With DFT-PBE, we obtain for KFeHf₂O₆ (Amm2, #38) a cell parameter a of 8.166 Å, a unit-cell edge length b of 5.696 Å, a lattice parameter c of 6.033 Å, a calculated density of 6.485 g/cm3 and a ⟨d_NN⟩ of 2.077 Å.
With DFT-PBEsol, we obtain for Si₃CGe₂ (P3m1, #156) (-3% (0001) biaxial strain) a density of states within about 0.2 eV of the Fermi energy of 0.224 states/eV per atom, a strain energy of 18.67 meV/atom and an average in-plane stress (tensile positive) of -5.263 GPa.
With PW91, we obtain for ScAlN₂ (P3m1, #156) a calculated band-gap energy of 3.1 eV.
When RbF (Fm-3m) is measured, the band gap is 10.3 eV (rock salt, mostly low-temperature values). Calculations on B1 rubidium fluoride with GW (G0W0 from PBE) yield a calculated lowest direct band-gap energy E_dir of 8.798 eV.
Calculations on HgZnTe₂ (R3m, #160) with PET-OMat-S (machine-learned potential) yield a minimum optical phonon frequency ω_min at the Γ point (imaginary modes negative) of 27.88 cm⁻¹.
Calculations on gold dioxide (Cmcm, #63) with DFT (LDA) yield a mean atomic volume of 12 Å³ per atom.
In the lab, FePt (P4/mmm) shows an ordered moment of 2.8 μB (for Fe, by neutron diffraction, on a bulk sample). With WC, we obtain for fct iron platinum (under 1.5 GPa pressure) a density of states within about 0.2 eV of the Fermi energy of 0.672 states/eV per atom, an average electron speed at the Fermi level of 4.911 10⁵ m/s, a spin polarization near the Fermi level of -44.11 % and a maximum local spin moment of 3.004 μB.
Calculations on W3MoS2Te6 (Pm) (-2.4% uniaxial strain along [100]) with rev-vdW-DF2 yield a mean atomic volume of 24 Å³ per atom.
Calculations on In4SeS3 (P-3m1) (+1% biaxial strain in the (0001) plane) with r²SCAN+D3(BJ) yield a hole effective mass (harmonic mean over directions) of 0.290 m₀, a strain energy of 1.536 meV/atom and an average in-plane stress (tensile positive) of 0.918 GPa.
Calculations on LuYO3 (P3m1) (+2% biaxial strain in the (0001) plane, other dimensions held) with DFT-PBEsol (remark: doubtful) yield a largest Lu–ligand distance in the first coordination shell of 2.189 Å.
Calculations on ScCu₃Se₃ (R3̄, #148) (under 10 GPa pressure) with mBJ yield a calculated band-gap energy of 1.1 eV.
With GFN1-xTB (tight binding), we obtain for GaAl₃As₄ (Amm2, #38) (uniaxial [100] strain of -1.5%) a strain energy of 1.268 meV/atom and a σ (uniaxial, tension positive) of -1.234 GPa.
Calculations on HfWO₄ (P4/mmm, #123) with DFT (r2SCAN) (remark: doubtful: it includes the strain energy of another functional's geometry) yield a ΔH_f of -2.7 eV atom⁻¹.
With DFT (LDA), we obtain for HfNF (F4̄3m, #216) a m_e* of 1.03 m₀.
Experiment gives unstrained Li5SbO5 (C2/m) a volume of 9.64 Å³/atom (diffraction). With DFT-PBE, we obtain for Li5SbO5 (C2/m) (-1.5% uniaxial strain along [001]) a mean atomic volume of 10 Å³ per atom.
Calculations on aluminium arsenate (P3₁21, #152) ((0001)-plane biaxial strain: +3%, cell clamped out of plane) with DFT-PBE yield a calculated lowest direct band-gap energy E_dir of 3.790 eV.
With r²SCAN+D4, we obtain for beryllium telluride (F4̄3m, #216) a VRH Poisson's ratio of 0.215, a polycrystalline longitudinal elastic wave velocity v_l of 4.846 km/s, a v_t (polycrystal) of 2.920 km/s and an elastic Debye temperature θ_D of 340.9 K.
Calculations on Ti₂Ag (I4/mmm, #139) with DFT-PBEsol yield a minimum optical phonon frequency ω_min at the Γ point (imaginary modes negative) of 130.8 cm⁻¹.
With DFT (r2SCAN), we obtain for GaAl₂N₃ (Immm, #71) (uniaxial [100] strain of +0.8%) a m_e* of 0.39 m₀.
Calculations on Tl₃NbSe₄ (I4̄3m, #217) with r²SCANh yield a calculated band-gap energy of 2.6 eV.
Calculations on a free-standing 2D crystal of germanium(IV) selenide (biaxial strain ε_∥ = +1.6%) with DFT-PBEsol yield a minimum optical phonon frequency ω_min at the Γ point (imaginary modes negative) of 95.17 cm⁻¹.
With PET-OMat-S (machine-learned potential), we obtain for HfTi₃O₈ (Cmmm, #65) (uniaxial [010] strain of -0.75%) a mean atomic volume of 11 Å³ per atom.
With rev-vdW-DF2, we obtain for boron antimonide (P6̄m2, #187) an elastic stiffness constant C44 of 5.67 GPa.
With DFT-PBEsol, we obtain for InGaNAs (Pm) a smallest first-neighbour distance of gallium of 1.980 Å and a largest Ga–ligand distance in the first coordination shell of 2.133 Å.
Measurements on LaSe (Fm-3m) find a Debye temperature of 231 K (NaCl type, calorimetric, from specific heat at helium temperatures). Calculations on NaCl-type lanthanum monoselenide with CHGNet 0.3.0 (machine-learned potential) yield a polycrystalline longitudinal elastic wave velocity v_l of 3.927 km/s, a v_t (polycrystal) of 1.748 km/s and an elastic Debye temperature θ_D of 192.2 K.
With SevenNet-0 (machine-learned potential), we obtain for Cu₅HgSbO₆ (P3̄1c, #163) an elastic stiffness constant C44 of 22.72 GPa, a VRH Poisson's ratio of 0.424, a polycrystalline longitudinal elastic wave velocity v_l of 4.524 km/s, a v_t (polycrystal) of 1.647 km/s and an elastic Debye temperature θ_D of 239.2 K.
Calculations on InAuSb₂ (P4̄m2, #115) with PET-MAD-S 1.6 (machine-learned potential) (remark: doubtful: it relaxed to a cell whose proportions differ from the given one's by over 8%) yield a minimum optical phonon frequency ω_min at the Γ point (imaginary modes negative) of 39.34 cm⁻¹.
Calculations on ZrWO₅ (Pm, #6) with DFT (r2SCAN) (remark: doubtful) yield a m_e* of 0.76 m₀.
Calculations on CrNbS₄ (Cmmm, #65) (spin-unpolarized) with DFT-PBEsol yield a mean atomic volume of 18 Å³ per atom.
With WC, we obtain for AgMg (R3̄m, #166) (remark: doubtful) an average electron speed at the Fermi level of 11.19 10⁵ m/s.
Calculations on SnGe₂N₄ (R3m, #160) with DFT-PBEsol yield a calculated lowest direct band-gap energy E_dir of 1.006 eV.
With DFT (r2SCAN), we obtain for Fe2Co3Ni3 (P4mm) a density of states within about 0.2 eV of the Fermi energy of 0.593 states/eV per atom, a spin polarization near the Fermi level of -58.19 % and a maximum local spin moment of 2.979 μB.